## cubic ZrNi4Pt in F-43m
r²SCAN results
atomic volume: 13 Å³/atom

## orthorhombic Cu4O(PO4)2 in Pnma
r2SCAN+U results
atomic volume: 11 Å³/atom
experiment: Cu4O(PO4)2 (P-1): volume = 11.21 Å³/atom (diffraction)

## orthorhombic Ge2S3 in Pnma
r2SCAN+rVV10 results
atomic volume: 21 Å³/atom

## rhombohedral ordered Mg0.5Cd0.5O in R-3m
r²SCAN results
atomic volume: 11 Å³/atom